When Ta$_{6}$FeAlGa in #174 is calculated with r²SCAN, the mean atomic volume is 16.6 Å^3/atom.
When Y$_{6}$AsSb$_{5}$ in #12 is calculated with PBEsol, the mean atomic volume is 27.7 Å^3/atom.
We ran PBEsol on Zr$_{5}$Ti$_{3}$Co$_{2}$Ag$_{6}$ in #107 and found that its mean atomic volume is 17.2 Å^3/atom.
When Nb$_{4}$C$_{5}$ in #87 is calculated with PBEsol, the mean atomic volume is 11.9 Å^3/atom.
We ran rVV10 on SrCdAsI in #166 and found that its mean atomic volume is 33.1 Å^3/atom.
When ZrCr5MoP4 in Amm2 is calculated with PBEsol, the mean atomic volume is 12.6 Å^3/atom.
We ran r²SCAN on La$_{2}$YIn$_{3}$S$_{6}$ in #12 and found that its mean atomic volume is 27.9 Å^3/atom.
We ran PET-OMat-S (machine-learned potential) on MnCo2Al3 in P4/mmm and found that its mean atomic volume is 12.1 Å^3/atom.
We ran HSE06 on CdHg$_{6}$SeTe$_{2}$S$_{4}$ in #8 and found that its mean atomic volume is 28.8 Å^3/atom.
We ran PET-OMat-S (machine-learned potential) on Pt$_{3}$Au$_{2}$Cu$_{4}$ in #12 and found that its mean atomic volume is 14.5 Å^3/atom.
We ran SevenNet-l3i5 (machine-learned potential) on Y$_{3}$Pd$_{2}$Al in #123 and found that its mean atomic volume is 22.5 Å^3/atom.
When Fr$_{3}$RbCu$_{4}$ in #47 is calculated with r²SCAN, the mean atomic volume is 40.0 Å^3/atom.
When CaPdPtAu4 in I-4m2 is calculated with PBEsol, the mean atomic volume is 18.1 Å^3/atom.
We ran SevenNet-0 (machine-learned potential) on Sn$_{4}$As$_{3}$S in #65 and found that its mean atomic volume is 24.5 Å^3/atom.
We ran r²SCAN+D3(BJ) on La$_{2}$PbI$_{2}$ in #12 and found that its mean atomic volume is 40.5 Å^3/atom.
We ran r²SCAN on Mg$_{2}$SnSiAs$_{4}$ in #82 and found that its mean atomic volume is 25.5 Å^3/atom.
When LuGe in #11 is calculated with PET-OMat-S (machine-learned potential), the mean atomic volume is 21.5 Å^3/atom.
When U$_{3}$Fe$_{2}$PtGa$_{3}$ in #174 is calculated with r²SCAN (remark: doubtful: the cell isn't fully relaxed), the mean atomic volume is 18.1 Å^3/atom.
When Ga$_{5}$P$_{2}$As$_{2}$Sb in #8 is calculated with PBEsol, the mean atomic volume is 22.7 Å^3/atom.
We ran PBEsol on Sr$_{3}$PtAl$_{3}$Sn$_{2}$ in #189 and found that its mean atomic volume is 24.4 Å^3/atom.
When Au$_{4}$As$_{4}$SeS$_{3}$ in #1 is calculated with HSE06+D3, the mean atomic volume is 22.3 Å^3/atom.
When Pt$_{6}$Ni$_{5}$P in #71 is calculated with PBEsol, the mean atomic volume is 12.9 Å^3/atom.
In experiments on CdO (Fm-3m), the volume is 12.94 Å³/atom (diffraction). We ran PBEsol on CdO in I4/m and found that its mean atomic volume is 19.1 Å^3/atom.
We ran r²SCAN on Zr$_{3}$Hf$_{2}$TiPd$_{6}$ in #65 and found that its mean atomic volume is 18.0 Å^3/atom.